formula	symmetry	system	theory	remark	result	observed
NiFe5	R-3m	-	PBE	-	net spin moment 2.30 μ_B/atom	-
GaAl5P6	P31m	(0001)-plane biaxial strain: +1.6%, cell clamped out of plane	HSE06	-	calculated lowest direct band-gap energy E_dir 2.705 eV	-
Na2BiSbO6	R3	+1% biaxial strain in the (0001) plane, other dimensions held	PET-OMat-S (machine-learned potential)	-	energy difference ΔE with respect to the unstrained lattice 2.122 meV atom⁻¹; avg. in-plane stress (+ = tension) 2.317 GPa	-
InB5N6	P-6m2	-	PBE+D3(BJ)	-	volume per atom 11.3 Å^3/atom	-
ordered Mg0.125Zn0.875O	Pm	uniaxial strain ε = +1.6% along [010]	PET-OMat-S (machine-learned potential)	-	energy difference ΔE with respect to the unstrained lattice 1.208 meV atom⁻¹; uniaxial normal stress (compression negative) 1.930 GPa	-
cesium calcium iodide	Pnma	in the RbCaI3 lattice	revPBE	-	calculated lowest direct band-gap energy E_dir 3.636 eV	-
NbTaO5	Pm	uniaxial strain ε = +2% along [001]	LDA	doubtful	b-axis lattice constant 3.802 Å; average distance from each atom to its closest neighbor 1.891 Å; minimum first-shell distance around O 1.837 Å	-
barium yttrium tantalate	P4/mmm	+2% strain along [110], no Poisson relaxation	PBE	-	average electron effective mass 0.63 m0	-
Zr3GeO8	I-42m	+0.8% biaxial strain in the (001) plane	LDA	-	volume per atom 10.7 Å^3/atom	unstrained Zr3GeO8 (I-42m): volume 10.91 Å³/atom (diffraction)
Ag2TlAsO4	I-42m	-	PBE	-	volume per atom 16.6 Å^3/atom	-
ordered Sn0.25Si0.75O2	R3m	under an applied pressure of 2.5 GPa	LDA	-	calculated lowest direct band-gap energy E_dir 3.281 eV	-
AgGaAsCl	I212121	-	PBE	doubtful	one-third of the trace of the high-frequency dielectric tensor 8.829; orientationally averaged refractive index in the long-wavelength limit 2.971	-
Eu2IrZn2Al9	Cmcm	-	PBE+U	-	maximum atom-resolved spin moment 6.710 μB	-
zinc-blende Sn0.5Ge0.5	-	-	PBE	without LO-TO splitting	top zone-centre optical mode 218 cm⁻¹	-
zirconium tetrachloride	P2/c	-	PBE+D3(BJ)	doubtful	average electron effective mass 3.16 m0	-
CuLi2Sb	F-43m	-	revPBE	-	lowest q = 0 optical phonon frequency ν_opt (minus sign if imaginary) 114.0 cm⁻¹	-